First-principles data

YNbO$_{4}$ (yttrium niobate) (P$\bar{4}$m2), under 12 GPa by GGA-PBEsol (remark: doubtful) → m$_{h}$* (harmonic average over directions) 1.376 mₑ
Bi2Te2Se, sheet by PBE+D3 → calculated VBM–CBM gap 1.0 eV
Ir1 Si2 (Fm$\bar{3}$m) by r2SCAN meta-GGA → unit-cell parameter a 5.679 angstrom, crystallographic density D$_{x}$ 9.006 g cm⁻³, average nearest-neighbour interatomic distance 2.459 angstrom, shortest Si–neighbor distance in the first coordination shell 2.459 angstrom, longest Si–neighbour distance in the first coordination sphere 2.459 angstrom
PtZrSSe3, sheet, -0.75% biaxial strain in its plane by HSE06@PBE (remark: doubtful) → valence band maximum below the vacuum level 5.7 eV
CdZn5S4Se2 (P3m1), +0.8% uniaxial strain along [1-100] by HSE06@PBE → calculated smallest valence-to-conduction band gap at the same k-point 2.244 eV
bcc iron by DFT-LDA → elastic stiffness c12 202.5 GPa, elastic stiffness c44 149.0 GPa, highest spin moment of any atom 2.053 μB [expt.: C12 141 GPa (α, single crystal), C44 116.5 GPa (single crystal, 298 K, adiabatic), ordered moment 2.2 μB (for Fe, by neutron scattering)]
Ga4 La1 Pt4 Y1 (P4mm) by GGA-PBEsol → crystallographic density D$_{x}$ 11.57 g cm⁻³, average nearest-neighbour interatomic distance 2.623 angstrom, unit-cell parameter a 4.156 angstrom, c-axis length 10.69 angstrom, mean distance between the Ga site and its first-shell neighbors 2.522 angstrom
Ba1 Nb1 O6 Sr1 Zr1 (P4mm) by SevenNet-0 (machine-learned potential) → formation energy per atom -3.0 eV/atom
C1 Cr1 Mo1 N1 (P3m1), -1% (0001) biaxial strain by GGA-PBEsol → strain perpendicular to the (0001) plane 1.022 %
Al2 La1 O6 Y1 (Imm2) by GGA-PBEsol → volume 10 Å³/atom
ZnZrF6 (Fm-3m) by MACE-MPA-0 (machine-learned potential) → compression modulus 78 GPa
La1 Na1 S6 Ti2 (P4/mmm) by r2SCAN meta-GGA → mean density of states in a window of roughly ±0.2 eV centred on E$_{F}$ 0.116 states/eV per atom
Cu2 Ni1 Zn1 (P4/mmm), -1.6% (001) biaxial strain by CHGNet 0.3.0 (machine-learned potential) → volume 12 Å³/atom [expt.: unstrained Cu2 Ni1 Zn1 (P4/mmm): volume 12.01 Å³/atom (diffraction)]
rock-salt silver chloride (Fm$\bar{3}$m), +2.4% (111) biaxial strain by GFN1-xTB (tight binding) → min. optical phonon freq. at Γ (imag. as negative) 108.9 1/cm
ordered Mg$_{0.2}$Hg$_{0.8}$S (I$\bar{4}$m2) by B3LYP → calculated smallest valence-to-conduction band gap at the same k-point 1.231 eV
ordered Mg$_{0.5}$Cd$_{0.5}$Te (R3m) by vdW-DF-cx → volume 35 Å³/atom
InTeCl (indium telluride chloride) (P6$_{3}$mc) by PBE+D3(BJ) → volume 31 Å³/atom
Mn3 O16 P4 V1 (Pm) by PBE+U → magnetic moment per atom 0.6 μB per atom
As3 Bi5 (R3m) by GGA-PBEsol → calculated VBM–CBM gap 0.0 eV
Cu1 Sb1 Sn8 (C222), constrained to the AuSn$_{8}$Sb lattice by GGA-PBEsol → average nearest-neighbour interatomic distance 2.820 angstrom, average distance from the Cu site to its 8 nearest neighbors 2.787 angstrom
Al1 Cu1 I1 N1 (R3m) by PET-OMat-S (machine-learned potential) (remark: without LO-TO splitting) → maximum zone-center phonon frequency (no LO-TO splitting) 779 1/cm
MgZnF4 (Cmmm) by GGA-PBE (remark: doubtful) → min. optical phonon freq. at Γ (imag. as negative) 78.42 1/cm
SnSe$_{2}$ (tin diselenide), nanosheet, constrained to the SnS$_{2}$ lattice by GGA-PBEsol → calculated VBM–CBM gap 0.5 eV
W (Im-3m) by EAM (force field) → compression modulus 308 GPa [expt.: bulk modulus 311 GPa (293 K)]